Crystal, Space group, Case, expt., Functional, Remark, V/N [A^3/atom]
NaC9H7O7, P-1, -1% uniaxial strain along [001], "unstrained NaC9H7O7 (P-1): volume = 10.08 Å³/atom (296 K, diffraction)", DFT-PBEsol, -, 10.1
cubic Cs₂NaTiCl₆, #225, -, -, DFT-PBEsol, -, 27.3
hexagonal CrNi₃, #194, -, -, DFT-PBEsol, not the ground state, 10.6
monoclinic Te₂AsPCl₂, #8, -, -, PET-MAD-S 1.6+D3(BJ) (machine-learned potential), -, 26.5
rocksalt cadmium monosulfide, -, -, CdS (F-43m): volume = 24.81 Å³/atom (diffraction), PET-MAD-S 1.6 (machine-learned potential), -, 20.2
orthorhombic La₂Pt₂SiGe₃, #38, under uniaxial strain of +1.5% in the [001] direction, -, DFT-r2SCAN, -, 20.9
orthorhombic Au₄CoGa, #65, -, -, DFT-PBEsol, -, 15.5
trigonal Mg₃Cd₂HgSe₆, #156, -, -, DFT (LDA), -, 26.3
cyclohexasulfur (elemental sulfur), -, -, volume = 24.10 Å³/atom (diffraction), r²SCAN+D3(BJ), -, 23.1
orthorhombic Ca₂Cu₂Zn, #71, -, -, DFT-HSE06, -, 21.8
orthorhombic CdMg₄S₃Te₂, #44, -, -, PET-OMAD-S (machine-learned potential), -, 26.7
B2In3N4P, I-4m2, -, -, rMS-RPBEl, -, 12.9